Sr<sub>3</sub>LaTa<sub>3</sub>O<sub>12</sub> in R3m, No. 160 by SevenNet-0 (machine-learned potential) → cell volume per atom 13.5 Å³/atom
rutile (TiO<sub>2</sub>), +1.5% uniaxial strain along [001] by WC → cell volume per atom 10.4 Å³/atom [measured: unstrained TiO2 (P42/mnm): volume = 10.39 Å³/atom (300 K, diffraction)]
Pb2MgSeTe2 in P-3m1 by DFT (PBE) → cell volume per atom 30.7 Å³/atom
Mg<sub>2</sub>PdAg in P4/mmm, No. 123, +3.6% biaxial strain in the (110) plane by DFT (PBE) → cell volume per atom 18.1 Å³/atom
Cu<sub>2</sub>NiAs<sub>2</sub>O<sub>7</sub> in C2/c, No. 15 by PBE+U → cell volume per atom 14.4 Å³/atom
MoZr<sub>2</sub>TiSi<sub>8</sub> in Amm2, No. 38 by DFT (PBEsol) → cell volume per atom 15.1 Å³/atom
ScInN<sub>2</sub> in R-3m, No. 166 by WC → cell volume per atom 12.0 Å³/atom
Cd3ZnSeTe3 in R3m, at 1.5 GPa by DFT (PBEsol) → cell volume per atom 30.2 Å³/atom
O3-NaScO<sub>2</sub> by DFT (PBEsol) → cell volume per atom 11.6 Å³/atom [measured: volume = 11.77 Å³/atom (diffraction)]
In<sub>5</sub>GaN<sub>6</sub> in Pm, No. 6 by DFT (PBE) → cell volume per atom 15.3 Å³/atom
Mg2CdWO6 in Imm2 by DFT (r2SCAN) → cell volume per atom 14.9 Å³/atom
Cu<sub>2</sub>InAlS<sub>4</sub> in I-4, No. 82, +2% biaxial strain in the (001) plane by DFT (PBE) → cell volume per atom 20.6 Å³/atom